{"formula": "stannite Cu2HgGeS4", "sg": "I-42m", "case": "+0.75% biaxial strain in the (001) plane", "xc": "r2SCAN", "calculated bandgap energy [eV]": 0.24, "lab value": "unstrained Cu2HgGeS4 (high-temperature orthorhombic, Pmn21): band gap = 1.6 eV"}
{"formula": "Cu6Hg3As4S12", "sg": "R3", "xc": "r2SCAN0", "calculated bandgap energy [eV]": 2.17}
{"formula": "BaFBr", "sg": "P4/nmm", "case": "at the lattice parameters of BaFCl", "xc": "HSE06@PBE", "calculated bandgap energy [eV]": 5.90, "lab value": "unstrained BaFBr (P4/nmm): band gap = 8.3 eV (excitation spectrum threshold)"}
{"formula": "W6PtAl", "sg": "Pm-3", "xc": "r2SCAN", "calculated bandgap energy [eV]": 0.00}
{"formula": "As4Se4BrClI2", "case": "sheet", "xc": "PBE", "remark": "doubtful: the k-points may have missed a band edge, or a crossing of bands", "calculated bandgap energy [eV]": 1.26}
{"formula": "cubic perovskite KNiF3", "sg": "Pm-3m", "case": "+3% biaxial strain in the (001) plane", "xc": "vdW-DF-cx", "calculated bandgap energy [eV]": 1.10, "lab value": "unstrained KNiF3 (cubic perovskite, Pm-3m): band gap = 6.2 eV (approximate value)"}
{"formula": "La2CuAl", "sg": "P4/mmm", "xc": "revPBE+D3(BJ)", "calculated bandgap energy [eV]": 0.00}
{"formula": "HfS2", "sg": "Pa-3", "xc": "HSE06@PBE", "calculated bandgap energy [eV]": 1.41, "lab value": "HfS2 (P-3m1): band gap = 1.96 eV"}